Cs2NaSmCl6 (space group Fm-3m, cubic) by SCAN+rVV10 -> E_form -2.36 eV atom⁻¹
LaRhPdSbAs (space group P4/nmm, tetragonal), ε_biax = -1.5% in the (001) plane by r²SCAN -> cell parameter a 4.454 Å, c-axis lattice parameter 10.28 Å, D_calc 8.873 g/cm3, avg. NN distance rNN 2.696 Å, shortest As–neighbor distance in the first coordination shell 2.455 Å, maximum first-shell bond length around arsenic 2.455 Å
MgHf4N5 (space group Immm) by MS-PBEl -> N(E) within ~0.2 eV of EF 0.209 states/eV per atom
Pt5Al7 (space group Amm2, orthorhombic) by MACE-MPA-0 (machine-learned potential) -> V/N 15.3 Å3/atom
FePd3Ag (space group Cmcm, orthorhombic) by r2SCAN+rVV10 -> magnetization M 0.83 μB/atom
ordered SnS0.75Te0.25 (space group C2/c, monoclinic) by PBEsol -> average distance from the Sn site to its 6 nearest neighbors 2.945 Å
WTiTa2O8 (space group Cm), on the lattice of WTiV2O8 by TM -> N(E) within ~0.4 eV of EF 0.179 states/eV per atom
Ta2Nb2CN3 (space group Cm), -3% uniaxial strain along [100] by HSE06 -> N(E) within ~0.2 eV of EF 0.248 states/eV per atom
ZrNbNi12Sb2 (space group I4/mmm) by vdW-DF-cx -> N(E) within ~0.4 eV of EF 0.596 states/eV per atom
CrNi7 (space group P4/mmm, tetragonal) by r²SCAN (remark: doubtful) -> largest local magnetic moment (spin contribution) 2.708 μB
Sc2Se3 (scandium sesquiselenide) (space group Fddd, orthorhombic), uniaxial [001] strain of -1.5% by BEEF-vdW -> V/N 24.6 Å3/atom
ScNi6Bi (space group P4/mmm, tetragonal) by SevenNet-l3i5 (machine-learned potential) -> single-crystal elastic constant C44 63.66 GPa, Poisson's ratio (Hill) 0.348, vL (polycrystal) 4.776 km/s, isotropic aggregate VS 2.304 km/s, θD from the mean sound velocity 324.3 K
Sn2MnTe4 (space group C2/m, monoclinic), parallel spin configuration by HSE06 -> largest local magnetic moment (spin contribution) 4.204 μB
Nb3Co4Ge4 (space group Immm, orthorhombic), at the lattice parameters of Hf3Co4Ge4 by r²SCAN -> θD from the mean sound velocity 429.3 K
CaPbGe2O6 (space group Fm-3m, cubic) by r²SCAN -> E_form -1.98 eV atom⁻¹
C7Br5N (space group Pc) by LDA (remark: doubtful: it includes the strain energy of another functional's geometry) -> E_form 0.25 eV atom⁻¹
TiMnIrRu (space group P42/mmc, tetragonal) by PBEsol+DMFT -> largest long-lived d-shell local moment in the paramagnetic state 3.530 μB, largest instantaneous d-shell magnetic moment 3.710 μB
HgGe2SnTe4 (space group Cmmm, orthorhombic) by PET-OMat-S (machine-learned potential) -> E_form -0.10 eV atom⁻¹
C4H5N2O3P (space group P21/c, monoclinic) by PET-MAD-S 1.6+D3(BJ) (machine-learned potential) -> V/N 10.3 Å3/atom; vs measured: volume = 10.90 Å³/atom (293 K, diffraction)
MgLa2VO6 (space group R-3) by PBEsol+SOC -> N(E) within ~0.2 eV of EF 0.454 states/eV per atom, largest local magnetic moment (spin contribution) 0.913 μB, highest atom-resolved orbital moment mL in absolute value 0.022 μB
PbCl2-type cadmium(II) fluoride, ε_biax = +1% in the (010) plane by PBEsol -> electron band mass 0.33 m0; vs measured: unstrained CdF2 (Fm-3m): electron mass = 0.4 m_e
Au2CuSnTe4 (space group I-42m, tetragonal) by HSE06 -> single-crystal elastic constant C33 67.19 GPa, single-crystal elastic constant C44 24.38 GPa, Poisson's ratio (Hill) 0.366, vL (polycrystal) 3.147 km/s, isotropic aggregate VS 1.445 km/s, θD from the mean sound velocity 155.4 K
ordered Sn0.6Si0.4 (space group R-3m, rhombohedral), pressurized to 1.5 GPa by PET-MAD-S 1.6 (machine-learned potential) -> V/N 28.0 Å3/atom
MgCd2Hg2Se5 (space group C2) by PBEsol (remark: doubtful: it relaxed to a cell whose proportions differ from the given one's by over 8%) -> E_form -0.54 eV atom⁻¹